{"compound": "Au3Ag2Cu2Al2", "space_group": "P3m1", "system": "at 1.5 GPa", "method": "PET-OMat-S (machine-learned potential)", "cell volume per atom [Å³/atom]": 15.7}
{"compound": "Ta3AlC2", "space_group": "P63/mmc", "system": "-1.2% biaxial strain in the (10-10) plane", "method": "GGA-PBE", "cell volume per atom [Å³/atom]": 13.1, "experiment": "unstrained Ta3AlC2 (P63/mmc): volume 13.32 Å³/atom (293 K, diffraction)"}
{"compound": "NWZr", "space_group": "Cm, #8", "method": "LDA", "cell volume per atom [Å³/atom]": 13.3}
{"compound": "Bi₂Na₂S₃Se", "space_group": "Imm2, #44", "system": "under uniaxial strain of -1.2% in the [010] direction", "method": "GGA-PBE", "cell volume per atom [Å³/atom]": 24.6}
{"compound": "C15 ScAl2", "space_group": "Fd-3m", "method": "LDA", "cell volume per atom [Å³/atom]": 17.3}
{"compound": "AgCuGa2Se4", "space_group": "I-4", "system": "-2.25% uniaxial strain along [110]", "method": "GGA-PBEsol", "cell volume per atom [Å³/atom]": 22.7}
{"compound": "HfO₅W", "space_group": "I4mm, #107", "system": "at p = 4.5 GPa", "method": "MACE-MPA-0 (machine-learned potential)", "cell volume per atom [Å³/atom]": 19.2}
{"compound": "NbSi₄Ta₃", "space_group": "Pmmm, #47", "method": "GGA-PBE", "cell volume per atom [Å³/atom]": 15.8}
{"compound": "D022 Mn3Ga", "space_group": "I4/mmm", "method": "GGA-PBEsol", "cell volume per atom [Å³/atom]": 12.1}
{"compound": "Ge3Si3N8", "space_group": "R3", "system": "+0.75% biaxial strain in the (0001) plane", "method": "GGA-PBE", "cell volume per atom [Å³/atom]": 10.8}
{"compound": "AgBiCd₂O₄", "space_group": "Pmc2₁, #26", "method": "GGA-PBE", "cell volume per atom [Å³/atom]": 16.9}
{"compound": "MgO₇Zn₆", "space_group": "Imm2, #44", "system": "+3% isotropic strain within the (001) plane", "method": "PBE+D3(BJ)", "cell volume per atom [Å³/atom]": 12.2}